Simulation summary

MACE-MPA-0 (machine-learned potential) gives rhombohedral GeBi₂Te₄ (space group R-3m, #166) (remark: doubtful: it includes the strain energy of another functional's geometry) a ΔHf of -0.23 eV/atom. In experiments on it, the formation enthalpy is -149.8 kJ/mol (powder, 298 K, EMF of concentration cells).
HSE03 gives the (100) surface of Sc3InN4 (space group I4/mmm) (4.5 Å film) a computed min. direct gap of 2.039 eV.
PET-OMat-S (machine-learned potential) gives orthorhombic ordered Ta₁.₅Nb₁.₅W (space group Pmmm, #47) a volume per atom of 17.6 Å3/atom.
EAM (force field) predicts that Co4Ni3Cu5 (space group Pmm2) has a Voigt–Reuss–Hill shear modulus of 63.38 GPa, a Hill Young's modulus EH of 165.8 GPa, a Poisson's ratio (Voigt–Reuss–Hill average) of 0.308, a speed of sound (longitudinal, polycrystalline) of 5.089 km s⁻¹, a transverse acoustic velocity vT in polycrystalline form of 2.679 km s⁻¹ and an elastic-constant Debye temperature TD of 395.9 K.
PBEsol predicts that the (0001) trigonal LiAg₂ surface (space group P-3m1, #164) (20.6 Å thick film) has a workfunction of 3.97 eV.
LDA predicts that Te_Sb (next to 1 Ga and 3 In) in trigonal InGa₂AsSb₂ (space group P3m1, #156) (1/8 substitution) (remark: doubtful: it includes the strain energy of another functional's geometry) has a substitution energy of -0.10 eV.
PBEsol gives S_W[0] (site 1 of 2) in a sheet of NbW₂S₆ (27-site supercell) a near-Fermi-level density of states (DOS, window half-width ≈ 0.4 eV) of 0.425 states/eV per atom.
GFN1-xTB (tight binding) gives a free-standing 2D crystal of Zr₃Se₂S₄ (remark: doubtful: the cell and its end members may not have kept one structure) a mixing energy relative to isostructural ZrSe₂ and ZrS₂ sheets of -18.38 meV/atom.
PET-OMat-S (machine-learned potential) predicts that Zr_Hf[0] in tetragonal ordered Hf₀.₅Zr₀.₅O₂ (space group P-4m2, #115) (24-site supercell, all Δμ = 0 relative to the elemental phases) has a defect formation energy of 0.27 eV.
PBE+D3(BJ) gives InSbSeTe2 (space group R3m) a ΔHf of -0.21 eV/atom.
PBEsol gives SnSi7 (space group Cm) an a-axis lattice constant of 14.62 Å, a unit-cell edge length b of 3.922 Å and a c lattice constant of 6.789 Å.
HSE06@PBE gives monoclinic ordered GaTe₀.₅Se₀.₅ (space group Cm, #8) a computed energy band gap of 1.20 eV. Experimentally, GaTe0.5Se0.5 (alloy, monoclinic, C2/m) has a band gap of 1.8 eV (nanostructure, photoluminescence).
r2SCAN gives orthorhombic In₅AlAs₂P₄ (space group Pmm2, #25) a theoretical density of 4.725 g/cm3, an average nearest-neighbor distance of 2.505 Å, an a-axis lattice constant of 4.173 Å, a unit-cell edge length b of 12.51 Å, a c lattice constant of 5.890 Å and an average bond length from P to its 4 closest atoms of 2.534 Å.
PBEsol gives a (0001) film of Cu2Al3 (about 10 Å thick, with Sn for the outermost Al) (remark: doubtful) a near-Fermi-level density of states (DOS, window half-width ≈ 0.2 eV) of 0.213 states/eV per atom.
PBEsol gives cubic MnSe₂ (space group Pa-3, #205) (remark: not the ground state) a near-Fermi-level density of states (DOS, window half-width ≈ 0.4 eV) of 0.736 states/eV per atom, a degree of spin polarisation around EF of -86.90 % and a largest on-site spin moment of 1.112 μB. As measured, MnSe2 (pyrite, Pa-3) has an ordered moment of 5 μB (for Mn).
PBE+D3 predicts that a neutral Au vacancy in KRbAu2 (space group Fm-3m) (32-atom cell, from the pure elements) (remark: doubtful: it includes the strain energy of another functional's geometry) has a defect formation energy of -0.01 eV.
optB88-vdW gives the (11-20) rhombohedral TaNbFe₄Al₂ surface (space group R-3m, #166) (4.2 Å thick film) (remark: doubtful: it includes the strain energy of another functional's geometry) an E_surf of 2.81 J m⁻².
PBE0@PBE predicts that the (0 0 1) rock-salt TlBr surface (16.9 Å thick film) has a valence band maximum below the vacuum level of 6.41 eV.
PBE+D3(BJ) gives the (1 1 0) alpha-Ca surface (17.4 Å thick film) a near-Fermi-level density of states (DOS, window half-width ≈ 0.2 eV) of 1.341 states/eV per atom.
PET-MAD-S 1.6 (machine-learned potential) predicts that monoclinic ordered Ga₀.₄Al₀.₆Sb (space group C2, #5) has a ΔHf of -0.25 eV/atom.
SevenNet-l3i5 (machine-learned potential) predicts that the (11-20) surface of TaInSe2 (space group P-6m2) (6.8 Å film) has an E_surf of 0.72 J m⁻².
PBE+D3(BJ) predicts that Ta_W[0] in trigonal TaWSSe₃ (space group P3m1, #156) (24-site supercell) has a near-Fermi-level density of states (DOS, window half-width ≈ 0.4 eV) of 0.473 states/eV per atom.
EAM (force field) gives the (1 0 1) tetragonal Ta₂Co surface (space group I4/mcm, #140) (5.8 Å thick film) an E_surf of 2.29 J m⁻².
r2SCAN gives trigonal Pb₂Sb₃AsO₁₂ (space group P312, #149) (remark: doubtful: it includes the strain energy of another functional's geometry) an energy of mixing ΔE_mix (reference states: PbAs₂O₆ and PbSb₂O₆, both in space group P-31m) of 16.89 meV/atom.
r2SCAN gives Ge_P (next to 1 B) in monoclinic AlBP₂ (space group C2/m, #12) (doped with 25% germanium) (remark: doubtful) a near-Fermi-level density of states (DOS, window half-width ≈ 0.4 eV) of 0.107 states/eV per atom.
r2SCAN predicts that the (0 0 1) C54-TiSi₂ surface (6.4 Å thick film) has a near-Fermi-level density of states (DOS, window half-width ≈ 0.2 eV) of 0.793 states/eV per atom.
PBE+D3(BJ) gives trigonal Al₄TeSeS₂ (space group P3m1, #156) an a-axis lattice constant of 3.728 Å and a c lattice constant of 16.14 Å.
PBE predicts that a neutral Cu vacancy in Li2CuS2 (space group Pmm2) (30-atom cell) has a near-Fermi-level density of states (DOS, window half-width ≈ 0.4 eV) of 0.569 states/eV per atom.
RPBE predicts that triclinic SiO₂ (space group P1, #1) has a computed largest eigenvalue gap in the neighborhood of the Fermi level of 5.784 eV and a computed HOMO-LUMO gap of 5.784 eV. In the lab, SiO2 (amorphous, fused silica) shows a band gap of 9.0 eV (298 K).
PBE predicts that Mn substituting for Ni in RuNiAl2 (space group Fm-3m) (1 in 8) has a near-Fermi-level density of states (DOS, window half-width ≈ 0.4 eV) of 0.421 states/eV per atom.
SevenNet-l3i5 (machine-learned potential) gives Hf_Ti in trigonal TiO₂ (space group P3₁21, #152) (1/9 substitution) a substitution energy of -0.81 eV.
revTPSS gives the (10-10) hexagonal HfSiO₄ surface (space group P6₃mc, #186) (5.1 Å thick film) an E_vac − E_CBM of 2.79 eV.